r²SCAN+rVV10 predicts that the Pb2Te3(112) surface [C2/c] has a surface energy of 0.42 J/m².
r2SCAN meta-GGA predicts that Nb2N3 [Pnma] has a mean energy of a set of vacancies of 1.54 eV.
r²SCAN+rVV10 gives BeZn3S4 [R3m] a net moment of 0.00 μB per atom.
r2SCAN meta-GGA predicts that the SnSr4N4(011) surface [P-1] has a surface energy of 0.86 J/m².
r²SCAN+rVV10 predicts that NaIn2AsSe2 [I-4m2] has an energy of the cheapest swap of two unlike atoms of 1.33 eV.
r2SCAN meta-GGA gives Ga4PbO7 [C2/c] a bulk modulus of 107 GPa.
r2SCAN meta-GGA gives CuAsSe [Pnma] a volume of 21.4 Å³ per atom. When CuAsSe (Pbcn) is measured, the volume is 21.29 Å³/atom (diffraction).
HSE06 hybrid DFT gives lanthanum vanadate (LaVO4) [I4_1/a] a net moment of 0.00 μB per atom.
r2SCAN meta-GGA predicts that Ga2Cu5Pd [Pbam] has an energy of formation of -0.19 eV per atom.
revTPSS gives Ti3Hf2N4 [P-3m1] a volume of 11.4 Å³ per atom.
r2SCAN meta-GGA gives Pd4Au3 [Immm] an energy of formation of -0.08 eV per atom.
r2SCAN meta-GGA gives the FeMnCaGe2(102) surface [P4/nmm] a surface energy of 1.14 J/m².
RPBE gives In2TlPd2 [P-3m1] (remark: relaxed again to a volume 8% larger than its try's) an adsorption energy of H by RPBE of 0.25 eV.
r²SCAN+rVV10 gives ScK3Si2O7 [P6_3/mmc] a volume of 14.3 Å³ per atom. Experimentally, it has a volume of 14.28 Å³/atom (diffraction).
r2SCAN meta-GGA gives lanthanum tetraphosphate (La2P4O13) [C222_1] a bulk modulus of 65 GPa.
r2SCAN meta-GGA predicts that Li4AlTiSi2O12P [Cc] has a net moment of 0.00 μB per atom.